{"formula": "TiSSe", "case": "nanosheet, 2L, θ = 180°, Se atop S", "xc": "r2SCAN meta-GGA", "vacuum work function [eV]": 5.62}
{"formula": "InAl3As2P2", "sg": "Amm2", "case": "superlattice with 1/1 periodicity", "xc": "DFT (PBEsol)", "cell volume per atom [Å³ per atom]": 22.8}
{"formula": "TiWSe4", "sg": "P-6m2", "xc": "r2SCAN meta-GGA", "DOS within ~0.4 eV of EF [states/eV per atom]": 0.286}
{"formula": "Bi2SeTe2", "case": "nanosheet, two monolayers in the same orientation, tellurium above bismuth", "xc": "DFT (PBE)", "remark": "doubtful", "electron affinity [eV]": 5.14}
{"formula": "rocksalt hafnium nitride", "xc": "DFT (PBE)", "cell volume per atom [Å³ per atom]": 11.7, "observed": "volume 11.53 Å³/atom (diffraction)"}
{"formula": "AlCdC2Ni6", "sg": "P4/mmm", "case": "superlattice with 2/2 periodicity", "xc": "optB88-vdW", "DOS within ~0.4 eV of EF [states/eV per atom]": 0.541}
{"formula": "SiGeTeS3", "sg": "P1", "case": "1 + 1 superlattice", "xc": "DFT-LDA", "remark": "doubtful: it includes the strain energy of another functional's geometry", "ΔEf [eV atom⁻¹]": -0.38}
{"formula": "intermetallic Ta4MoWCo2", "sg": "P4/nmm", "case": "superlattice with 2/2 periodicity", "xc": "DFT (PBE)", "ΔEf [eV atom⁻¹]": -0.11}
{"formula": "intermetallic La2Bi", "sg": "I4/mmm", "xc": "DFT (PBE)", "DOS within ~0.4 eV of EF [states/eV per atom]": 1.155}
{"formula": "BiSbSe3", "case": "sheet, two layers, turned 180°, Se over Sb", "xc": "PBE+D3(BJ)", "unit cell dimension a [Å]": 4.062, "⟨dNN⟩ [Å]": 2.858, "vertical distance between the top and bottom atoms [Å]": 16.59, "spacing d between monolayer centers in the bilayer [Å]": 9.622}
{"formula": "CoCu", "sg": "P4/mmm", "case": "3 + 3 superlattice", "xc": "DFT (PBE)", "cell volume per atom [Å³ per atom]": 11.4}
{"formula": "lithium zinc telluride Li2Zn3Te4", "sg": "P-43m", "xc": "DFT-LDA", "hole effective mass (harmonic mean over directions) [m_e]": 0.236}
{"formula": "Zn2AlInP2S2", "sg": "R3m", "case": "superlattice with 2/2 periodicity", "xc": "SevenNet-l3i5 (machine-learned potential)", "cell volume per atom [Å³ per atom]": 22.1}
{"formula": "tantalum niobium nitride TaNbN2", "sg": "Pmma", "xc": "PET-OMat-S (machine-learned potential)", "ΔEf [eV atom⁻¹]": -1.09}
{"formula": "tungsten molybdenum selenide WMoSe4", "sg": "P-6m2", "xc": "rVV10", "Voigt–Reuss–Hill shear modulus [GPa]": 32.31, "polycrystalline Young's modulus (Hill) [GPa]": 79.90, "elastic modulus C11 [GPa]": 168.5, "elastic modulus C12 [GPa]": 39.65, "elastic modulus C13 [GPa]": 14.08, "elastic modulus C33 [GPa]": 55.44}
{"formula": "indium monosulfide", "case": "nanosheet, bilayer, one layer rotated by 180°, S at the hollow site", "xc": "DFT-LDA", "electron affinity [eV]": 5.08}
{"formula": "VGeSe4", "sg": "P-3m1", "case": "superlattice with 1/1 periodicity", "xc": "PBE+D3(BJ)", "ΔEf [eV atom⁻¹]": -0.40}
{"formula": "YScIn2Al2N6", "sg": "P3m1", "case": "superlattice with 1/1 periodicity", "xc": "SevenNet-0 (machine-learned potential)", "Voigt–Reuss–Hill shear modulus [GPa]": 68.01, "polycrystalline Young's modulus (Hill) [GPa]": 181.4, "elastic modulus C11 [GPa]": 276.0, "elastic modulus C12 [GPa]": 148.5, "elastic modulus C13 [GPa]": 111.1, "elastic modulus C33 [GPa]": 347.6}
{"formula": "fcc cobalt", "xc": "DFT (PBE)", "DOS within ~0.4 eV of EF [states/eV per atom]": 1.141, "spin polarization near the Fermi level [%]": -69.38, "largest single-site spin moment (m_max) [Bohr magnetons]": 1.680, "observed": "Co (cubic close-packed (fcc), nanocrystalline, Fm-3m): ordered moment 1.8 μB (film, 21.6 nm, for Co, 300 K, SQUID magnetometry)"}
{"formula": "DyIr3B2", "sg": "P6/mmm", "xc": "DFT (PBEsol)", "DOS within ~0.4 eV of EF [states/eV per atom]": 1.135, "spin polarization near the Fermi level [%]": -71.25, "largest single-site spin moment (m_max) [Bohr magnetons]": 4.678}
{"formula": "wurtzite indium antimonide", "xc": "PBE+D3(BJ)", "computed energy gap [eV]": 0.00, "observed": "InSb (zinc blende, F-43m): band gap 0.24 eV"}
{"formula": "tantalum tungsten nitride TaWN", "sg": "R3m", "case": "superlattice with 1/1 periodicity", "xc": "DFT (PBEsol)", "cell volume per atom [Å³ per atom]": 12.5}
{"formula": "MgZnPI", "sg": "Pm", "case": "superlattice with 1/1 periodicity", "xc": "GLLB-SC", "computed energy gap [eV]": 1.80}
{"formula": "GeSb2Se4", "case": "nanosheet, two monolayers in the same orientation, selenium above germanium", "xc": "rev-vdW-DF2", "remark": "doubtful", "vacuum work function [eV]": 5.79}
{"formula": "CdZn3SeSTe2", "sg": "P3m1", "case": "3 + 3 superlattice", "xc": "DFT-LDA", "density ρ [g/cm3]": 5.650, "⟨dNN⟩ [Å]": 2.469, "unit cell dimension a [Å]": 4.092, "c [Å]": 41.03, "average bond length from Se to its 4 closest atoms [Å]": 2.468, "average bond length from S to its 4 closest atoms [Å]": 2.429}
{"formula": "NbPbSi2C2Sn2", "sg": "Pm", "case": "superlattice with 1/1 periodicity", "xc": "SCAN", "DOS within ~0.4 eV of EF [states/eV per atom]": 0.265}
{"formula": "SbTaC2", "sg": "P6_3mc", "xc": "r2SCAN+rVV10", "computed energy gap [eV]": 0.00}
{"formula": "PbCl2", "case": "sheet, two layers, turned 180°, Cl over Cl", "xc": "r2SCAN meta-GGA", "VBM depth below vacuum [eV]": 7.65}
{"formula": "iridium oxide", "case": "nanosheet", "xc": "DFT (PBEsol)", "DOS within ~0.2 eV of EF [states/eV per atom]": 0.857}
{"formula": "WMoSe2Te2", "sg": "P3m1", "xc": "GW (G₀W₀@PBE)", "remark": "doubtful", "computed energy gap [eV]": 0.87}
{"formula": "intermetallic Li2Al3Ag3", "sg": "Pmmm", "case": "superlattice with 1/1 periodicity", "xc": "r2SCAN meta-GGA", "ΔEf [eV atom⁻¹]": -0.17}
{"formula": "MoNi3", "sg": "Pmmn", "xc": "DFT (PBE)", "density ρ [g/cm3]": 9.497, "⟨dNN⟩ [Å]": 2.509, "unit cell dimension a [Å]": 4.236, "b-axis length [Å]": 5.031, "c [Å]": 4.463, "average bond length from Mo to its 12 closest atoms [Å]": 2.565, "observed": "a = 4.228, b = 5.064, c = 4.448 Å (diffraction, on the paper's own axes)"}